DFT results

bcc Nb by DFT (LDA) → volume per atom 17.2 Å³ per atom [experiment: volume 17.98 Å³/atom (diffraction)]
Be2CCaS (#156), +3.6% equibiaxial strain in (0001) by DFT-PBE → strain perpendicular to the (0001) plane -1.423 %
ordered Hf0.5Zr0.5SeTe, sheet, uniaxial ε = +6% along the shortest lattice translation by DFT-PBE → cell length a 4.102 angstrom, b 6.627 angstrom, average nearest-neighbour interatomic distance 2.760 angstrom, out-of-plane distance between the outermost atoms 3.609 angstrom, shortest Se–X distance (X in the first shell) 2.671 angstrom, distance from selenium to the furthest atom in its first coordination sphere 2.751 angstrom
ReWMo2O12 (I4mm) by DFT-PBEsol → cell length a 7.517 angstrom, cell parameter along the c axis 7.768 angstrom, mass density 5.705 g/cm³, average nearest-neighbour interatomic distance 1.821 angstrom, shortest O–X distance (X in the first shell) 1.744 angstrom, distance from oxygen to the furthest atom in its first coordination sphere 1.912 angstrom
AlBi2O6Ru (#123), P = 8 GPa by DFT-HSE06 → maximum atom-resolved spin moment 0.708 μB
BiSbSnTe4, sheet, εyy = +3%, other strain components zero, y in-plane and ⊥ shortest lattice vector by PET-OMat-S (machine-learned potential) → strain energy per atom 4.068 meV/atom, σ2D (uniaxial, tensile positive) 1.759 N/m
WMo3Se8 (Pmm2), +2.25% uniaxial strain along [100], other dimensions held by HSE06@PBE → calculated minimum direct energy gap 1.602 eV
monoclinic O2Zr, shear strain of +1.2% between the [010] and [001] directions by rigid-ion Morse (force field) → strain energy per atom 0.799 meV/atom, τ 1.817 GPa
P4Zn (#92), under uniaxial strain of -2.4% in the [100] direction by DFT-PBEsol → volume per atom 17.6 Å³ per atom
Ga7N2P5 (#160), +0.5% equibiaxial strain in (0001) by DFT (LDA) → strain energy per atom 0.566 meV/atom, mean in-plane stress σ∥ (positive = tensile) 1.031 GPa
PbVO3 (P4mm), +2.25% biaxial strain in the (001) plane by DFT-HSE06 (remark: doubtful: the step to a band edge, which was taken from another method's bands, may not hold here) → calculated band gap 2.97 eV
CrNbS4, sheet by DFT-PBE → net magnetic moment μ 0.00 Bohr magnetons per atom